Q: What does WC give for lithium cuprate (Li2CuO2) [Immm]?
A: The net spin moment is 0.00 μ_B/atom.
When it is measured, the saturation moment per atom is 0.198 μB (single crystal, in a saturating field, 1.45 K, pulsed-field magnetization to 60 T).

Task: estimate the r2SCAN result for a FeCo3B2(110) slab [Fmm2] (d_slab = 5.5 Å).
Answer: net spin moment 1.12 μ_B/atom

Task: estimate the PBEsol result for a CoAg2Cu(010) slab [C2/m] (d_slab = 4.0 Å) (remark: doubtful).
Answer: net spin moment 0.40 μ_B/atom

Q: What does PBEsol give for a (001)-oriented film of Ti2Zn (≈11 Å thick, Ti → Hf substitution at the outermost Ti sites)?
A: The net spin moment is 0.10 μ_B/atom.

Q: What does PBEsol give for MnVO3 [R3c]?
A: The net spin moment is 1.19 μ_B/atom.

Task: estimate the PBE result for an O3-type sodium chromium disulfide(11-20) slab (d_slab = 5.3 Å).
Answer: net spin moment 0.57 μ_B/atom

Task: estimate the PBEsol result for a L10-ordered MnGa(110) slab (d_slab = 11.5 Å).
Answer: net spin moment 1.43 μ_B/atom

Task: estimate the PBEsol result for a sheet of FeC2N2S2 [C2/m] (1 layer).
Answer: net spin moment 0.57 μ_B/atom

Task: estimate the LDA result for a fct iron platinum(110) slab (d_slab = 3.8 Å).
Answer: net spin moment 1.75 μ_B/atom

Q: What does r2SCAN give for a Co2Ni(0001) slab [P-3m1] (d_slab = 12.0 Å)?
A: The net spin moment is 1.45 μ_B/atom.

Q: What does PBE give for the (110) surface of MnCoPtNi [Pmm2] (8.5 Å film)?
A: The net spin moment is 1.61 μ_B/atom.

Q: What does LDA give for VCo2Ni [R-3m]?
A: The net spin moment is 0.00 μ_B/atom.

Task: estimate the PBEsol result for CoCu [P4/mmm].
Answer: net spin moment 0.88 μ_B/atom

Task: estimate the PW91 result for a (10-10)-oriented film of ruthenium metal (Ru) (≈12 Å thick, Ru → Co substitution at the outermost Ru sites).
Answer: net spin moment 0.31 μ_B/atom

Task: estimate the r2SCAN result for MnIrGe2 [P6/mmm].
Answer: net spin moment 0.50 μ_B/atom

Q: What does PW91 give for a L12 Fe3Pt(111) slab [Pm-3m] (d_slab = 6.4 Å)?
A: The net spin moment is 2.25 μ_B/atom.

Task: estimate the PBEsol result for a (10-10)-oriented surface of manganese antimonide (MnSb) [P63/mmc] (d_slab = 13.8 Å).
Answer: net spin moment 1.57 μ_B/atom

Q: What does HSE06+D3(BJ) give for a Li2VAlO4(100) slab [Pmmn] (d_slab = 10.1 Å)?
A: The net spin moment is 0.25 μ_B/atom.

Q: What does PBEsol give for Co2AgCu [P1]?
A: The net spin moment is 0.81 μ_B/atom.

Task: estimate the r2SCAN result for Ba2Fe4P3Br3 [Amm2].
Answer: net spin moment 1.02 μ_B/atom

Task: estimate the PBEsol result for manganese(II) metaphosphate (MnP2O6) [P-31m].
Answer: net spin moment 0.56 μ_B/atom

Q: What does PBE give for the (101) surface of L10 NiFe [P4/mmm] (12.1 Å film)?
A: The net spin moment is 1.63 μ_B/atom.

Task: estimate the PBE result for the (100) surface of RuCoSi2 [P21] (9.2 Å film).
Answer: net spin moment 0.00 μ_B/atom

Q: What does PBEsol give for the (11-20) surface of KMgNiO6I [P312] (5.2 Å film)?
A: The net spin moment is 0.20 μ_B/atom.